First-principles data

Task: estimate the vdW-DF3-opt2 result for pyrite-type osmium ditelluride.
Answer: ΔEf -0.06 eV per atom

Q: What does revPBE+D3 give for CuNb3O8 [P21/c, #14]?
A: The atomic volume is 11.6 Å3/atom.
In experiments on it, the volume is 11.67 Å³/atom (diffraction).

Task: estimate the revPBE+D3 result for B2 TiCo [Pm-3m].
Answer: a-axis lattice constant 2.928 Å
In experiments on it, a = 2.986 Å (CsCl type).

Task: estimate the revTPSS result for Sr [Fm-3m].
Answer: isotropic modulus of rigidity 6.34 GPa, isotropic Young's modulus 16.0 GPa, isotropic transverse contraction ratio 0.263, C11 14.4 GPa, C12 9.7 GPa and C13 9.7 GPa
When Sr (Fm-3m) is measured, the shear modulus is 6.03 GPa, the Young's modulus is 15.7 GPa, the Poisson's ratio is 0.28 (fcc, polycrystal, derived from measured elastic moduli), the C11 is 17 GPa (from measured phonon spectra) and the C12 is 12.04 GPa (from measured phonon spectra).